Calculated properties

Calculations on hexagonal dipalladium silicide with HSEsol yield an E_f of -0.89 eV/atom. Experimentally, Pd2Si (P-62m) has a formation enthalpy of -240 kJ/mol, or -0.828 eV/atom (298 K). Calculations on In₃CuK₂Se₆ (C2/c) with r2SCAN+D4 yield an E_f of -0.91 eV/atom. Calculations on AlB2-type niobium diboride with RPBE yield an E_f of -0.71 eV/atom. Measurements on NbB2 (P6/mmm) find a formation enthalpy of -246.9 kJ/mol (hexagonal). With HSEsol, we obtain for RTP (RbTiO(PO₄)) (Pna2₁) an E_f of -2.82 eV/atom. Calculations on La₅Si₃ (I4/mcm) with r2SCAN+rVV10 yield an E_f of -0.69 eV/atom. Calculations on spinel cadmium indium oxide with revPBE yield an E_f of -1.31 eV/atom. With HSE06+D3, we obtain for Ba3Gd2P4S16 (Pbcn) an E_f of -1.39 eV/atom. Calculations on Ga₂Ru (Fddd) with MACE-MPA-0 (a learned potential that was trained on PBE), at its own relaxed structure and not DFT's yield an E_f of -0.38 eV/atom. In the lab, it shows a formation enthalpy of -123 kJ/mol (powder, high-temperature direct synthesis calorimetry). Calculations on α-quartz GeO2 (P3121) with vdW-DF-cx yield an E_f of -1.68 eV/atom. As measured, GeO2 (P3121) has a formation enthalpy of -131.7 kcal/mol (quartz type). With B3LYP, we obtain for lithium tungsten oxide-I an E_f of -2.52 eV/atom. In the lab, it shows a formation enthalpy of -1604 kJ/mol (trigonal). Calculations on In₂Ba₂Se₅ (Pbca) with MS2 yield an E_f of -1.34 eV/atom. Calculations on anhydrous lithium hydroxide (LiOH) (P4/nmm) with r2SCAN+D4 yield an E_f of -1.66 eV/atom. In experiments on LiOH (P4/nmm), the formation enthalpy is -484.93 kJ/mol (298.15 K).